Calculated properties

PET-MAD-S 1.6 (machine-learned potential) predicts that RaAlInTe4 (I222) has a V/N of 39.3 Å^3/atom. In experiments on unstrained KF (Fm-3m), the volume is 19.11 Å³/atom (diffraction). PET-OMAD-S (machine-learned potential) predicts that B1 KF (-1.6% biaxial strain in the (111) plane) has a V/N of 18.4 Å^3/atom. PET-OMat-S (machine-learned potential) gives Ti3NbCu2 (P4/mmm) a V/N of 15.6 Å^3/atom. PBEsol predicts that ScYIr4 (F-43m) has a V/N of 17.0 Å^3/atom. PBEsol gives Rb2NaInI3Cl (Pm) a V/N of 39.6 Å^3/atom. r²SCAN gives Rb4AuI3 (Cmmm) (at 6 GPa) a V/N of 36.5 Å^3/atom. rMS-RPBEl gives HfS2 (Pca21) a V/N of 19.9 Å^3/atom. HSE06 gives LaY3Te4F4 (P2/m) a V/N of 25.3 Å^3/atom. r²SCAN predicts that HfPdCuGe2 (I-4m2) has a V/N of 15.9 Å^3/atom. PET-MAD-S 1.6 (machine-learned potential) gives Hf4RhCu (P4/mmm) a V/N of 18.6 Å^3/atom. PBEsol predicts that Sr2Y2AgAuSe2Te4 (Amm2) has a V/N of 27.5 Å^3/atom. MACE-MPA-0 (machine-learned potential) predicts that Be2Zn3Se5 (R3m) has a V/N of 21.3 Å^3/atom. PBEsol gives AuCd-type MoPt (-0.8% biaxial strain in the (010) plane) a V/N of 14.7 Å^3/atom. PET-MAD-S 1.6+D3(BJ) (machine-learned potential) gives HfZrS4 (P2/m) a V/N of 22.7 Å^3/atom. vdW-DF3-opt2 predicts that chalcopyrite ZnSiAs2 (I-42d) (at 2 GPa) has a V/N of 21.3 Å^3/atom. HISS predicts that Zn2GaAl (C2/m) (at 16 GPa) has a V/N of 13.7 Å^3/atom. TM gives Hf2PbN (P63/mmc) a V/N of 16.9 Å^3/atom. r2SCAN+D3(BJ) predicts that RbScGeBr6 (P312) has a V/N of 35.3 Å^3/atom. vdW-DF-cx predicts that LaPdSi (P-6m2) (-1.2% uniaxial strain along [1-100]) (remark: doubtful: it relaxed to a cell whose proportions differ from the given one's by over 8%) has a V/N of 21.8 Å^3/atom. r2SCAN+D3(BJ) predicts that Al2NP (R3m) has a V/N of 14.8 Å^3/atom. Experimentally, InP (F-43m) has a volume of 25.03 Å³/atom (diffraction). r²SCAN predicts that InP (P42/mnm) has a V/N of 27.1 Å^3/atom. r²SCAN gives ScBiS3 (R3c) a V/N of 24.0 Å^3/atom. PBE0 predicts that MgCdHg2Se4 (I-42m) (+1.6% uniaxial strain along [100]) has a V/N of 28.6 Å^3/atom. PBEsol gives Al5P2As3 (I-4m2) a V/N of 21.9 Å^3/atom.